DFT results

HSE run on orthorhombic SrP2O6 (strontium metaphosphate) [Fdd2] finished: V/N = 15.1 A^3/atom [measured: SrP2O6 (P21/c): volume = 13.76 Å³/atom (diffraction)]